Computed values

rev-vdW-DF2 gives TlSO3F in #2 a theoretical density of 5.11 g/cm^3.
r2SCAN meta-GGA predicts that NiPO4 in P3121 (remark: the magnetic order is undecided) has a maximum local magnetic moment of 1.96 Bohr magnetons, a magnetization of 0.45 T and an energy by which FM order is favored over the best competing order of 0.4 meV per magnetic atom.
r²SCAN+rVV10 predicts that rhombohedral FrRbI$_{2}$ in No. 166 has a ΔH$_{f}$ of -1.70 eV per atom.
r²SCAN+rVV10 gives rhombohedral In$_{2}$Se$_{3}$ in No. 160 a bulk modulus B of 35 GPa. In the lab, it shows a bulk modulus of 40 GPa (3-layer polytype, powder, synchrotron XRD in diamond anvil cell).
r2SCAN meta-GGA gives TaRuB in P-62m a theoretical density of 13.32 g/cm^3, an energy above the lowest-energy combination of other phases of 63 meV per atom, an E$_{coh}$ of 7.44 eV per atom and a DOS(E$_{F}$) of 0.55 per eV per atom.
r²SCAN+U fit to orders gives cubic Mg$_{3}$NiO$_{4}$ in No. 221 a spin-wave bandwidth from exchange constants fitted to magnetic orderings of 126 meV, a Weiss temperature θ from a fit to spin-configuration energies of -573 K, a magnon velocity from energy mapping of 46.4 km/s and a Néel temperature in the mean-field approximation from a fit to the energies of magnetic configurations of 496 K.
r2SCAN meta-GGA gives KBiF6 in Fm-3m a volume of 24.8 A^3/atom. In the lab, KBiF6 (P-4c2) shows a volume of 17.33 Å³/atom (diffraction).
a learned potential, which relaxed it where DFT didn't predicts that monoclinic SrCdAs in No. 12 has a MLIP-optimized volume of 25.57 A^3/atom, a formation energy (MLIP relaxation, no DFT) of -0.840 eV per atom and a MLIP hull distance at the MLIP-optimized geometry of 79 meV per atom.
r²SCAN+D4 gives monoclinic LiY$_{3}$Br$_{4}$ in No. 11 a calculated min. direct gap of 0.42 eV.
r2SCAN meta-GGA predicts that MoRuAs2 in Pmn21 has a magnetic moment of 0.00 Bohr magnetons per atom.
r2SCAN meta-GGA predicts that NaTl2BiF6 in Fm-3m has a theoretical density of 6.99 g/cm^3, an energy above the lowest-energy combination of other phases of 38 meV per atom and an E$_{coh}$ of 3.65 eV per atom.
DFT (PBE) gives hexagonal NaTe in No. 194 a calculated electronic band gap of 0.22 eV.
r²SCAN+rVV10 gives orthorhombic NiSeS in No. 29 a calculated electronic band gap of 0.00 eV.
r²SCAN+rVV10 predicts that tetragonal Th$_{3}$ON$_{2}$Te$_{3}$ in No. 139 has a ΔH$_{f}$ of -2.08 eV per atom.
an optimally tuned hybrid (PBE-based) gives triclinic H$_{30}$Si$_{14}$C$_{6}$O$_{25}$ in No. 1 a calculated band gap indirectness (E$_{dir}$ − E$_{g}$) from the optimally tuned hybrid of 0.02 eV, a tuned fraction of short-range exact exchange of 38.7 % and a WF spread Ω for the orbital used to tune the hybrid of 1.38 Å².
r²SCAN+rVV10 predicts that rhombohedral TeO$_{3}$ in No. 167 has a wavenumber of the most intense Raman band in the region above 50 cm⁻¹ of 348 1/cm, a scattering efficiency S of the strongest band at Raman shifts above 50 cm⁻¹ of 1240.8 10⁻⁹ per cm and steradian, a Raman efficiency summed over all non-longitudinal modes above 50 cm⁻¹ of 1288.6 10⁻⁹ per cm and steradian, a strongest-peak-to-total Raman area ratio A$_{peak}$/A$_{total}$ of 96 % and a highest zone-centre vibrational wavenumber excluding the longitudinal-optical (LO) shift of 849 1/cm.